DFT results

AgCu (P4/mmm, no. 123), +1% axial strain in the [100] direction by DFT-HSE06 → DOS within ~0.2 eV of EF 0.225 states/eV per atom
Ba₂CuP₂ (Cmc2₁, no. 36) by DFT-r2SCAN → DOS within ~0.2 eV of EF 0.587 states/eV per atom
Mg₃Pt₃Cu₂ (Immm, no. 71) by DFT (LDA) → DOS within ~0.2 eV of EF 0.357 states/eV per atom
Co₃Ni₂ (P4/mmm, no. 123) by DFT-HSE06 → DOS within ~0.2 eV of EF 0.405 states/eV per atom, spin polarisation of the electronic states near the Fermi level -49.95 %, largest atomic spin magnetic moment 2.119 μB
URhAl (P6̄2m, no. 189), +0.75% axial strain in the [0001] direction by TM → DOS within ~0.2 eV of EF 1.220 states/eV per atom, spin polarisation of the electronic states near the Fermi level 42.38 %, largest atomic spin magnetic moment 1.913 μB; vs experiment: unstrained URhAl (ZrNiAl type, P-62m): ordered moment 0.94 μB (for U, polarized neutron diffraction)
L10 VRh, under an applied pressure of 6 GPa by AM05 → DOS within ~0.2 eV of EF 1.044 states/eV per atom, Fermi velocity averaged over the Fermi surface 4.570 10⁵ m/s
Cd₂Hg₃S₂Te₃ (Imm2, no. 44) by MS-PBEl → DOS within ~0.2 eV of EF 0.392 states/eV per atom
Y3Ni2Zn3 (P-62m) by DFT-r2SCAN → DOS within ~0.2 eV of EF 0.630 states/eV per atom
BaPb (P-1) by DFT-HSE06 → DOS within ~0.2 eV of EF 0.362 states/eV per atom
CaCrBr6 (R-3) by HSE12s (remark: doubtful: the run may have ended in a false, metastable or unconverged electronic or spin state) → DOS within ~0.2 eV of EF 0.475 states/eV per atom, spin polarisation of the electronic states near the Fermi level 99.52 %, elastic stiffness c44 -13.28 GPa
MgCoIrSn (F-43m), -3% biaxial strain in the (110) plane by vdW-DF-cx → DOS within ~0.2 eV of EF 0.523 states/eV per atom, Fermi velocity averaged over the Fermi surface 3.356 10⁵ m/s, spin polarisation of the electronic states near the Fermi level 14.61 %, largest atomic spin magnetic moment 0.157 μB
Pd₃Ag₂ (P4/mmm, no. 123), biaxial ε∥ = +1%, (001) plane by r2SCAN+SOC → DOS within ~0.2 eV of EF 0.751 states/eV per atom
Pt₆GaGe (I4̄2m, no. 121), +1.6% (001) biaxial strain, out-of-plane dimension fixed by HISS+SOC → DOS within ~0.2 eV of EF 0.425 states/eV per atom
Ti₂Co₃Cu₂ (R3m, no. 160) by N12 → DOS within ~0.2 eV of EF 1.227 states/eV per atom, spin polarisation of the electronic states near the Fermi level -29.52 %, largest atomic spin magnetic moment 1.552 μB
AlB2-type CrB2 (P6/mmm), -1% biaxial strain in the (0001) plane by AM05 → DOS within ~0.2 eV of EF 0.841 states/eV per atom, Fermi velocity averaged over the Fermi surface 2.950 10⁵ m/s, largest atomic spin magnetic moment 0.039 μB; vs experiment: CrB2 (P6/mmm): ordered moment 0.5 μB (for Cr, in a cycloidal order, by neutron scattering, on a very thin sample)
La3IrNi2Pb3 (P-62m), -2.25% biaxial strain in the (0001) plane by BLYP → DOS within ~0.2 eV of EF 0.537 states/eV per atom
Hf₅Al₂N₃ (R3̄m, no. 166), -0.5% axial strain in the [112̄0] direction by DFT-HSE06 → DOS within ~0.2 eV of EF 0.265 states/eV per atom
Ti₂Mn₄Al₃ (P3̄m1, no. 164) by DFT-PBEsol → DOS within ~0.2 eV of EF 0.571 states/eV per atom, spin polarisation of the electronic states near the Fermi level -89.16 %, largest atomic spin magnetic moment 1.466 μB, magnetocrystalline anisotropy energy (positive for an easy axis) 0.024 meV/atom, E_MCA/V (easy axis positive) 0.298 MJ/m³, orbital part of the moment on the most strongly magnetic element 0.027 μB
Ni3Au2AgGa2 (Amm2) by OFR2 → DOS within ~0.2 eV of EF 0.562 states/eV per atom
D022 VNi₃ by DFT-HSE06 → DOS within ~0.2 eV of EF 0.354 states/eV per atom, Fermi velocity averaged over the Fermi surface 4.621 10⁵ m/s
Sc2IrCu (Fm-3m) by DFT-HSE06 → DOS within ~0.2 eV of EF 0.432 states/eV per atom, Fermi velocity averaged over the Fermi surface 5.988 10⁵ m/s, G_VRH 48.97 GPa, isotropic Young's modulus in the Voigt–Reuss–Hill (VRH) scheme 130.7 GPa, elastic stiffness c11 180.7 GPa, elastic stiffness c12 107.4 GPa
TiNbMo₃Al₃ (Pmm2, no. 25), shear strain of +3% between the [100] and [001] directions by v2-sregTM → DOS within ~0.2 eV of EF 0.663 states/eV per atom
Ag₂IrI₆ (R3̄, no. 148) by optB86b-vdW → DOS within ~0.2 eV of EF 0.939 states/eV per atom
HfTi₃CrC₅ (R3m, no. 160), biaxial ε∥ = -1.5%, (0001) plane by DFT-PBEsol → DOS within ~0.2 eV of EF 0.273 states/eV per atom, E_strained − E_unstrained 8.103 meV/atom, mean in-plane normal stress in the tension-positive convention -8.611 GPa
B2 PdAl (Pm-3m), +1% uniaxial strain along [111], other dimensions held by HISS → DOS within ~0.2 eV of EF 0.245 states/eV per atom, Fermi velocity averaged over the Fermi surface 13.41 10⁵ m/s, E_strained − E_unstrained 1.185 meV/atom, σ_uniaxial (tensile > 0) 2.441 GPa
MnAl (P4/mmm, no. 123), +1.5% axial strain in the [110] direction by DFT-PBEsol → DOS within ~0.2 eV of EF 0.549 states/eV per atom, Fermi velocity averaged over the Fermi surface 4.541 10⁵ m/s, spin polarisation of the electronic states near the Fermi level -41.31 %, largest atomic spin magnetic moment 2.260 μB, E_strained − E_unstrained 1.320 meV/atom, σ_uniaxial (tensile > 0) 2.291 GPa; vs experiment: unstrained MnAl (τ, P4/mmm): ordered moment 1.94 μB (for Mn)
Mg6CdAl (P4/mmm) by PBEsol+D3(BJ) → DOS within ~0.2 eV of EF 0.391 states/eV per atom
Ir₈Si (I4/mmm, no. 139) by DFT-r2SCAN → DOS within ~0.2 eV of EF 1.103 states/eV per atom, G_VRH 118.3 GPa, isotropic Young's modulus in the Voigt–Reuss–Hill (VRH) scheme 318.7 GPa, elastic stiffness c11 581.9 GPa, elastic stiffness c12 220.0 GPa, elastic stiffness c13 253.0 GPa
BaCu₂Ga₅ (Immm, no. 71) by DFT-HSE06 → DOS within ~0.2 eV of EF 0.279 states/eV per atom
YRh₂Al₂ (I4/mmm, no. 139), cell parameters taken from YCo₂Al₂ by DFT-PBEsol → DOS within ~0.2 eV of EF 0.526 states/eV per atom, G_VRH 30.43 GPa, isotropic Young's modulus in the Voigt–Reuss–Hill (VRH) scheme 87.11 GPa, elastic stiffness c11 241.0 GPa, elastic stiffness c12 170.2 GPa, elastic stiffness c13 210.5 GPa
TaRh₂ (Immm, no. 71) by LAK → DOS within ~0.2 eV of EF 0.905 states/eV per atom, Fermi velocity averaged over the Fermi surface 3.413 10⁵ m/s
Nb₆Cr₂Sn (Imm2, no. 44), biaxial ε∥ = -1.5%, (001) plane by MS2 → DOS within ~0.2 eV of EF 0.994 states/eV per atom